Calculated properties

Within MGGAC, BaAl2As2 (R-3m) is found to have a calculated VBM–CBM gap of 0.2 eV. In experiments on GaAl2N3 (alloy, P63mc), the band gap is 4.87 eV (film, optical transmittance and reflectance). Within vdW-DF-C09, GaAl2N3 (I-4m2) (ε_[100] = +2.4%, uniaxial) is found to have a calculated VBM–CBM gap of 3.2 eV. Within GW (G₀W₀@PBE), InAu2AsS4 (P1) (using the InAu2AsSe4 cell parameters) is found to have a calculated VBM–CBM gap of 2.0 eV. BaCa2S3 (Immm) was studied in vdW-DF-cx, where its calculated VBM–CBM gap equals 1.9 eV. In4LiI5 (R-3m) was studied in hybrid DFT (HSE06), where its calculated VBM–CBM gap equals 1.6 eV. HfW3S6Te2 (P3m1) was studied in HSE06+D3(BJ), where its calculated VBM–CBM gap equals 0.0 eV. HfTi2GeC4 (P3m1) was studied in hybrid DFT (HSE06), where its calculated VBM–CBM gap equals 1.5 eV. SrAuCuSi2 (I-4m2) (ε_[001] = +0.8%, uniaxial) was studied in DFT (PBEsol), where its calculated VBM–CBM gap equals 0.0 eV. B2AsSb (R3m) was studied in DD-RSH-CAM, where its calculated VBM–CBM gap equals 1.3 eV. TlAsF6 (R-3) (biaxially strained by -3% in the (11-20) plane) was studied in BEEF-vdW, where its calculated VBM–CBM gap equals 4.5 eV. Within hybrid DFT (HSE06), ordered Cd0.5Zn0.5Se0.25Te0.75 (R3m) is found to have a calculated VBM–CBM gap of 1.4 eV. Within DD-RSH-CAM, anti-K2NiF4-type Ca4As2O is found to have a calculated VBM–CBM gap of 2.1 eV. ordered CuIn0.5Al0.5Te2 (I-42m) was studied in hybrid DFT (HSE06), where its calculated VBM–CBM gap equals 1.2 eV. Within vdW-DF3-opt1, ordered Ga2Se0.5Te2.5 (R-3m) (remark: doubtful: it relaxed to a cell whose proportions differ from the given one's by over 8%) is found to have a calculated VBM–CBM gap of 0.0 eV. Within DFT (r2SCAN), HfPtZn (Cmcm) is found to have a calculated VBM–CBM gap of 0.0 eV. Within DFT (PBEsol), ordered Hg0.5Cd0.5S (Cm) (using the HgZnS2 cell parameters) (remark: doubtful: a control may not isolate what it is meant to, or may not be quite as described) is found to have a calculated VBM–CBM gap of 0.6 eV. Ta2RhAl3 (P63/mmc) was studied in HSEsol+SOC, where its calculated VBM–CBM gap equals 0.0 eV. CuTaAl6 (P4/mmm) (using the TiTaAl6 cell parameters) was studied in DFT (r2SCAN), where its calculated VBM–CBM gap equals 0.0 eV. Within TM, ordered MoOI0.5Br1.5 (P1) is found to have a calculated VBM–CBM gap of 0.0 eV. LuPdSn (P-62m) was studied in hybrid DFT (HSE06), where its calculated VBM–CBM gap equals 0.0 eV. Within DFT (r2SCAN), TiCu2 (P6/mmm) (using the TiAg2 cell parameters) is found to have a calculated VBM–CBM gap of 0.0 eV. Measurements on unstrained Zn2SiO4 (willemite, R-3) find a band gap of 5.4 eV. Within DFT-LDA, Zn2SiO4 (I-42m) (ε_[001] = +1%, uniaxial) is found to have a calculated VBM–CBM gap of 3.0 eV. Li5NBr2 (Immm) (under +2.25% shear between [010] and [100]) was studied in hybrid DFT (HSE06), where its calculated VBM–CBM gap equals 3.4 eV. La2AgAuIn2Ga4 (C2) was studied in hybrid DFT (HSE06), where its calculated VBM–CBM gap equals 0.0 eV. Within hybrid DFT (HSE06), Sr2CaI6 (P-62m) is found to have a calculated VBM–CBM gap of 3.8 eV. Within hybrid DFT (HSE06), PdAg7 (Fm-3m) (on the lattice of PdZn7) is found to have a calculated VBM–CBM gap of 0.0 eV. ordered Si0.5Ge2.5N4 (Cc) was studied in DFT-LDA, where its calculated VBM–CBM gap equals 3.3 eV. KTl2TaO4 (Cm) was studied in TPSSh, where its calculated VBM–CBM gap equals 3.8 eV. Cs2RbNi3H9 (R-3m) was studied in DFT-LDA, where its calculated VBM–CBM gap equals 0.0 eV. MgCd2AsClI2 (Pm) was studied in DD-r²SCANH, where its calculated VBM–CBM gap equals 2.6 eV. ZrTiN2O (Fmm2) was studied in hybrid DFT (HSE06), where its calculated VBM–CBM gap equals 2.1 eV. Zr3FeZn2 (P4/mmm) was studied in DFT (r2SCAN), where its calculated VBM–CBM gap equals 0.0 eV.